First-principles data

compound	space group	method	V/N [Å³/atom]	measured
TaVO5	I4mm	DFT (PBE)	17.4	TaVO5 (Pnma): volume = 16.19 Å³/atom (diffraction)